DFT results

NbAlMo6 (P4/mmm), +1.5% biaxial strain in the (001) plane by rVV10 → electronic DOS in a window of about ±0.2 eV centered on the Fermi energy 0.911 states/eV per atom
WRe₂S₄Te₂ (P3m1) by rev-vdW-DF2 → theoretical band-gap energy 0.00 eV
Au₂TlKI₄ (I222), -1.2% biaxial strain in the (010) plane by r2SCAN meta-GGA → theoretical band-gap energy 2.67 eV
IrRbS₂ (P-3m1) by TM → theoretical band-gap energy 1.33 eV
Pt4In3Al (I4/mmm) by rev-vdW-DF2 (remark: doubtful: it includes the strain energy of another functional's geometry) → E_form -0.42 eV per atom
MoW₃N₄ (Pmm2) by GGA-PBEsol → atomic volume 10.0 Å3/atom
Co₂W (Fd-3m), no spin by GGA-PBEsol → a-axis length 6.529 Å, ρ 14.40 g/cm3, average nearest-neighbour interatomic distance 2.441 Å
HfCu₂Rb₂Te₄ (C2/m) by PET-OMat-S (machine-learned potential) → atomic volume 30.3 Å3/atom
CuScLu₂O₆ (P-1) by LDA+U → theoretical band-gap energy 0.59 eV
VNbIn₂O₈ (P2), on the lattice of In2TaNbO8 by GGA-PBEsol → average nearest-neighbour interatomic distance 1.911 Å, avg. NN distance at the V site (6 neighbors) 1.925 Å
Pd₃Ir (Pm-3m) by SOGGA → polycrystalline shear modulus in the Voigt-Reuss-Hill approximation 103.2 GPa, isotropic Young's modulus in the Voigt–Reuss–Hill (VRH) scheme 273.4 GPa, stiffness matrix element C11 348.1 GPa, stiffness matrix element C12 216.8 GPa, stiffness matrix element C44 139.7 GPa, isotropic Poisson ratio (VRH) 0.325
cubic perovskite TiLaO₃ by mBEEF → electronic DOS in a window of about ±0.2 eV centered on the Fermi energy 0.440 states/eV per atom
NaLiPb2Cl6 (R3), on the lattice of NaLiSn2Cl6 by DD-RSH-CAM → theoretical band-gap energy 5.78 eV
S₂I (C2/m) by PBEsol+D3 → atomic volume 25.5 Å3/atom
Pd₃MoSi₅ (P3m1) by PBEsol+DMFT → theoretical band-gap energy 0.00 eV
CuCoTi₄ (P4/mmm), +0.5% biaxial strain in the (110) plane by PBEsol+DMFT → largest lasting magnetic moment of any d shell in the paramagnetic regime 0.306 μB, largest instantaneous d-shell magnetic moment 1.676 μB, ratio of the quasiparticle effective mass to the band mass 1.330
GaAl₃Mg₂O₈ (R-3m) by r2SCAN0 → theoretical band-gap energy 7.78 eV
Zn₁₇Y₂ (R-3m), +2.4% biaxial strain in the (0001) plane by GGA-PBEsol (remark: doubtful) → extinction coefficient at 589 nm 4.793
Zr₂HfGeO₈ (Cmmm) by HSE06 hybrid DFT → theoretical band-gap energy 4.00 eV
FeCo6Pd (Pmm2) by MACE-MPA-0 (machine-learned potential) → atomic volume 11.7 Å3/atom
Zn₇MgS₄Se₄ (P3m1) by TASK → theoretical minimum direct band gap 3.175 eV
Ga₂Al₅As₄Bi₃ (R3m), on the lattice of Ga2Al5P4Bi3 by PET-OMAD-S (machine-learned potential) → polycrystalline shear modulus in the Voigt-Reuss-Hill approximation 23.76 GPa, isotropic Young's modulus in the Voigt–Reuss–Hill (VRH) scheme 64.09 GPa, stiffness matrix element C11 104.7 GPa, stiffness matrix element C12 54.68 GPa, stiffness matrix element C13 48.23 GPa, stiffness matrix element C33 125.5 GPa
Pt₇Mn (Cmmm), +0.75% biaxial strain in the (001) plane by GGA-PBEsol → atomic volume 14.8 Å3/atom
AuCsTe (Cmcm) by r2SCAN meta-GGA → atomic volume 43.3 Å3/atom [measured: AuCsTe (Pmma): volume = 39.55 Å³/atom (diffraction)]